Crystal, Space group, expt., Functional, Volume [Å³ per atom]
orthorhombic Ag2Nb(S2)(P2S6), Pnma, volume = 20.92 Å³/atom (diffraction), vdW-DF3-opt2, 20.9
orthorhombic Cd2SiO4, Fddd, -, optB88-vdW, 12.8
orthorhombic BaHgS2, Pmc21, "volume = 27.86 Å³/atom (296 K, diffraction)", r²SCAN+D4, 28.0
P2Se5, P21/c, "volume = 26.97 Å³/atom (295 K, diffraction)", r²SCAN+D3, 26.8
fluorite-type LaH2, Fm-3m, volume = 15.00 Å³/atom (diffraction), optB88-vdW, 15.0
CaI2, P-3m1, -, r2SCAN, 42.7
C14 ScMn2, P63/mmc, -, rVV10, 14.1
CsTbCdSe3, Cmcm, "volume = 31.23 Å³/atom (153 K, diffraction)", revPBE+D3, 30.9
orthorhombic EuF3, -, volume = 12.74 Å³/atom (diffraction), rVV10, 13.1
palmierite-type Sr3(PO4)2, -, volume = 12.76 Å³/atom (diffraction), revPBE, 13.7
ε-FeSi, P213, -, vdW-DF2, 11.7
MnGeAs2, I-42d, -, HSEsol, 23.2
cubic MnPd, Pm-3m, volume = 15.63 Å³/atom (diffraction), rVV10, 14.8
Ca3ZrSi2O9, P21/c, volume = 13.05 Å³/atom (diffraction), r²SCAN0, 12.9
cubic ThO2, -, volume = 14.57 Å³/atom (diffraction), MS2, 14.4
orthorhombic Cs2AgF4, Cmce, Cs2AgF4 (I4/mmm): volume = 21.27 Å³/atom (diffraction), BLYP, 23.8